- Ti2VAlC2 in P63mc: DFT (r2SCAN) phonon contribution to the basal-plane electrical resistivity at 300 K 24.95 μΩ cm, phonon-limited resistivity along the c axis at 300 K 54.42 μΩ cm, e-ph coupling constant 0.220, conduction-electron mean free path at 300 K 7.828 nm
- Zr2Si in P63/mmc: DFT (r2SCAN) (remark: doubtful) phonon contribution to the basal-plane electrical resistivity at 300 K 75.75 μΩ cm, phonon-limited resistivity along the c axis at 300 K 21.14 μΩ cm, e-ph coupling constant 0.163, conduction-electron mean free path at 300 K 10.09 nm; vs measured: Zr2Si (tetragonal, I4/mcm): resistivity 49.4 μΩ cm
- Mo2 N1 in P-31m: DFT-PBEsol phonon contribution to the basal-plane electrical resistivity at 300 K 45.82 μΩ cm, phonon-limited resistivity along the c axis at 300 K 50.61 μΩ cm, e-ph coupling constant 0.930, conduction-electron mean free path at 300 K 2.408 nm
- AlB2-type YB2 in P6/mmm: DFT (r2SCAN) phonon contribution to the basal-plane electrical resistivity at 300 K 14.04 μΩ cm, phonon-limited resistivity along the c axis at 300 K 15.46 μΩ cm, e-ph coupling constant 0.410, conduction-electron mean free path at 300 K 9.739 nm; vs measured: resistivity 39 μΩ cm (AlB2 type, single crystal, in the basal plane), resistivity 39 μΩ cm (300 K)
- Hf2 N4 V1 Zr1 in P3m1, on the lattice of Hf2ZrTaN4: DFT (r2SCAN) phonon contribution to the basal-plane electrical resistivity at 300 K 159.7 μΩ cm, phonon-limited resistivity along the c axis at 300 K 72.61 μΩ cm, e-ph coupling constant 0.873, conduction-electron mean free path at 300 K 1.801 nm
- Ge1 Ni1 Pd1 in P4/nmm: DFT (r2SCAN) phonon contribution to the basal-plane electrical resistivity at 300 K 11.44 μΩ cm, phonon-limited resistivity along the c axis at 300 K 12.27 μΩ cm, e-ph coupling constant 0.122, conduction-electron mean free path at 300 K 25.19 nm
- Mg3 Y1 in P63/mmc, on the lattice of YAl3: DFT-PBEsol phonon contribution to the basal-plane electrical resistivity at 300 K 47.73 μΩ cm, phonon-limited resistivity along the c axis at 300 K 30.44 μΩ cm, e-ph coupling constant 0.354, conduction-electron mean free path at 300 K 4.593 nm
- β-Nb2N in P-31m: DFT-PBEsol phonon contribution to the basal-plane electrical resistivity at 300 K 28.69 μΩ cm, phonon-limited resistivity along the c axis at 300 K 22.11 μΩ cm, e-ph coupling constant 0.375, conduction-electron mean free path at 300 K 5.935 nm; vs measured: Nb2N (phase not stated): resistivity 142 μΩ cm (293 K)
- Al1 La1 Pt2 Ti1 in I-4m2: DFT (r2SCAN) phonon contribution to the basal-plane electrical resistivity at 300 K 57.54 μΩ cm, phonon-limited resistivity along the c axis at 300 K 258.3 μΩ cm, e-ph coupling constant 0.586, conduction-electron mean free path at 300 K 2.369 nm
- Cu1 Ti4 in I4/mmm: DFT (r2SCAN) (remark: doubtful) phonon contribution to the basal-plane electrical resistivity at 300 K 130.8 μΩ cm, phonon-limited resistivity along the c axis at 300 K 131.1 μΩ cm, e-ph coupling constant 2.214, conduction-electron mean free path at 300 K 1.594 nm
- Pd5CdAs in P4/mmm: DFT-PBEsol phonon contribution to the basal-plane electrical resistivity at 300 K 9.315 μΩ cm, phonon-limited resistivity along the c axis at 300 K 7.654 μΩ cm, e-ph coupling constant 0.179, conduction-electron mean free path at 300 K 17.86 nm
- La1 P1 Pt1 in P63/mmc, on the lattice of LaPtAs: DFT (r2SCAN) (remark: doubtful) phonon contribution to the basal-plane electrical resistivity at 300 K 50.58 μΩ cm, phonon-limited resistivity along the c axis at 300 K 175.7 μΩ cm, e-ph coupling constant 0.182, conduction-electron mean free path at 300 K 9.156 nm
- ZrNiSi in P63mc: DFT (r2SCAN) (remark: doubtful) phonon contribution to the basal-plane electrical resistivity at 300 K 35.79 μΩ cm, phonon-limited resistivity along the c axis at 300 K 110.8 μΩ cm, e-ph coupling constant 0.327, conduction-electron mean free path at 300 K 31.43 nm
- Mo1 P4 Ta2 Ti1 in P3m1: DFT (r2SCAN) (remark: doubtful) phonon contribution to the basal-plane electrical resistivity at 300 K 56.13 μΩ cm, phonon-limited resistivity along the c axis at 300 K 69.39 μΩ cm, e-ph coupling constant 0.205, conduction-electron mean free path at 300 K 6.714 nm
- Hf1 Nb1 Sn1 in I4mm: DFT (r2SCAN) phonon contribution to the basal-plane electrical resistivity at 300 K 77.01 μΩ cm, phonon-limited resistivity along the c axis at 300 K 50.77 μΩ cm, e-ph coupling constant 0.620, conduction-electron mean free path at 300 K 2.570 nm
- In1 Ir1 Nb1 in P-62m: DFT (r2SCAN) phonon contribution to the basal-plane electrical resistivity at 300 K 77.41 μΩ cm, phonon-limited resistivity along the c axis at 300 K 50.33 μΩ cm, e-ph coupling constant 0.553, conduction-electron mean free path at 300 K 5.165 nm
- C2 Ga1 In1 V4 in P-6m2: DFT (r2SCAN) phonon contribution to the basal-plane electrical resistivity at 300 K 22.39 μΩ cm, phonon-limited resistivity along the c axis at 300 K 55.22 μΩ cm, e-ph coupling constant 0.351, conduction-electron mean free path at 300 K 5.004 nm
- ZrRhPt in P63/mmc: DFT (r2SCAN) phonon contribution to the basal-plane electrical resistivity at 300 K 40.80 μΩ cm, phonon-limited resistivity along the c axis at 300 K 36.02 μΩ cm, e-ph coupling constant 0.517, conduction-electron mean free path at 300 K 4.686 nm
- HfNbCS in P-6m2: DFT (r2SCAN) phonon contribution to the basal-plane electrical resistivity at 300 K 29.06 μΩ cm, phonon-limited resistivity along the c axis at 300 K 83.84 μΩ cm, e-ph coupling constant 0.713, conduction-electron mean free path at 300 K 3.821 nm
- Cu3 Mo1 Zn2 in P4/mmm: DFT (r2SCAN) (remark: doubtful) phonon contribution to the basal-plane electrical resistivity at 300 K 9.283 μΩ cm, phonon-limited resistivity along the c axis at 300 K 17.87 μΩ cm, e-ph coupling constant 0.508, conduction-electron mean free path at 300 K 9.652 nm
- Sr3PdAl3Ge2 in P-62m, on the lattice of Ca3PdAl3Ge2: DFT (r2SCAN) phonon contribution to the basal-plane electrical resistivity at 300 K 34.78 μΩ cm, phonon-limited resistivity along the c axis at 300 K 106.5 μΩ cm, e-ph coupling constant 0.344, conduction-electron mean free path at 300 K 7.646 nm
- N1 Sc1 Sn1 Ti1 in P-3m1: DFT (r2SCAN) phonon contribution to the basal-plane electrical resistivity at 300 K 17.85 μΩ cm, phonon-limited resistivity along the c axis at 300 K 71.82 μΩ cm, e-ph coupling constant 0.331, conduction-electron mean free path at 300 K 7.170 nm
- Al3 In2 Rh1 Y3 in P-62m: DFT (r2SCAN) phonon contribution to the basal-plane electrical resistivity at 300 K 25.32 μΩ cm, phonon-limited resistivity along the c axis at 300 K 26.08 μΩ cm, e-ph coupling constant 0.194, conduction-electron mean free path at 300 K 11.50 nm
- Cd4 Li5 in P-3m1: DFT (r2SCAN) phonon contribution to the basal-plane electrical resistivity at 300 K 10.99 μΩ cm, phonon-limited resistivity along the c axis at 300 K 16.62 μΩ cm, e-ph coupling constant 0.465, conduction-electron mean free path at 300 K 9.639 nm
- Al4 Ru5 Ta1 in P4/mmm: DFT (r2SCAN) phonon contribution to the basal-plane electrical resistivity at 300 K 10.26 μΩ cm, phonon-limited resistivity along the c axis at 300 K 35.07 μΩ cm, e-ph coupling constant 0.350, conduction-electron mean free path at 300 K 10.05 nm
- Ga1 Ir3 in P4/mmm: DFT (r2SCAN) phonon contribution to the basal-plane electrical resistivity at 300 K 13.14 μΩ cm, phonon-limited resistivity along the c axis at 300 K 21.39 μΩ cm, e-ph coupling constant 0.532, conduction-electron mean free path at 300 K 5.634 nm
- Hf1 N6 Ta2 Zr3 in P-6m2, on the lattice of HfTa2Nb3N6: DFT (r2SCAN) phonon contribution to the basal-plane electrical resistivity at 300 K 43.22 μΩ cm, e-ph coupling constant 0.531, conduction-electron mean free path at 300 K 4.712 nm
- Lu2 Se1 Si1 in P4/mmm: DFT (r2SCAN) phonon contribution to the basal-plane electrical resistivity at 300 K 18.98 μΩ cm, phonon-limited resistivity along the c axis at 300 K 18.33 μΩ cm, e-ph coupling constant 0.141, conduction-electron mean free path at 300 K 20.76 nm
- Mg3ZnAl3Ge2 in P-62m: DFT (r2SCAN) phonon contribution to the basal-plane electrical resistivity at 300 K 24.81 μΩ cm, phonon-limited resistivity along the c axis at 300 K 21.70 μΩ cm, e-ph coupling constant 0.392, conduction-electron mean free path at 300 K 9.487 nm
- Hf1 N4 Nb1 Ti2 in P3m1: DFT (r2SCAN) phonon contribution to the basal-plane electrical resistivity at 300 K 132.7 μΩ cm, phonon-limited resistivity along the c axis at 300 K 33.58 μΩ cm, e-ph coupling constant 0.885, conduction-electron mean free path at 300 K 2.382 nm
- Al6 Lu1 Ti1 in P-6m2: DFT (r2SCAN) phonon contribution to the basal-plane electrical resistivity at 300 K 43.32 μΩ cm, phonon-limited resistivity along the c axis at 300 K 54.73 μΩ cm, e-ph coupling constant 0.521, conduction-electron mean free path at 300 K 4.426 nm
- Cu1 Ge1 Zr1 in I4/mmm: DFT (r2SCAN) phonon contribution to the basal-plane electrical resistivity at 300 K 12.57 μΩ cm, phonon-limited resistivity along the c axis at 300 K 15.56 μΩ cm, e-ph coupling constant 0.185, conduction-electron mean free path at 300 K 14.53 nm